scheelite-type ZrGeO₄ ((001) biaxial strain, ε∥ = +4.5%, ε⊥ = 0) was studied in DD-r²SCANH, where its calculated smallest direct gap equals 5.913 eV.
Within r²SCAN, Ge2STe (R-3m) is found to have a calculated smallest direct gap of 0.220 eV.
Within r²SCAN, C40 CrSi₂ (-2.4% [0001] uniaxial strain) is found to have a calculated smallest direct gap of 0.736 eV. Experiment gives unstrained CrSi2 (P6222) a smallest direct gap of 0.67 eV (optical absorption).
Within evGW@r²SCAN, HfSH₂ (Pmn2₁) is found to have a calculated smallest direct gap of 1.020 eV.
Within HSE, ordered In₀.₄Al₀.₆As₀.₆P₀.₄ (R3m) is found to have a calculated smallest direct gap of 2.155 eV and a hole mass (harmonic mean over directions) of 0.246 m_e.
Within PBEsol+D3(BJ), CsRbLi₄BiSb (Pmm2) (at 8 GPa) is found to have a calculated smallest direct gap of 1.027 eV.
Pb₂CdSnSe₄ (lead cadmium tin selenide) (R3m) was studied in OFR2, where its calculated smallest direct gap equals 0.359 eV.
Within HSE, SrLa₂SnO₆ (strontium lanthanum tin oxide) (R3̄) is found to have a calculated smallest direct gap of 5.828 eV.
Mg₂LiInS₄ (magnesium lithium indium sulfide) (I4̄2m) was studied in r²SCAN+D4, where its calculated smallest direct gap equals 3.318 eV.
Within M06-SX, AgCuAl₂O₄ (silver copper aluminum oxide) (P6̄m2) is found to have a calculated smallest direct gap of 3.879 eV.
AlB2N3 (P3m1) was studied in rSCAN, where its calculated smallest direct gap equals 4.886 eV.
Within HSE, InGaY4N6 (Cm) is found to have a calculated smallest direct gap of 2.061 eV.
Within HSE, ordered Sc₀.₂₅Al₀.₇₅N (Amm2) is found to have a calculated smallest direct gap of 4.393 eV.
Within HSE, Fr₂NbSeCl₅ (I4mm) is found to have a calculated smallest direct gap of 2.764 eV.
HgN₂ (mercury nitride) (C2/m) was studied in GGA-PBEsol, where its calculated smallest direct gap equals 0.834 eV.
KBe2BO3F2 (R32) (-1.5% biaxial strain in the (10-10) plane) was studied in MN12-SX, where its calculated smallest direct gap equals 7.795 eV. In experiments on unstrained KBe2BO3F2 (R32), the optical gap is 8.45 eV (UV absorption edge).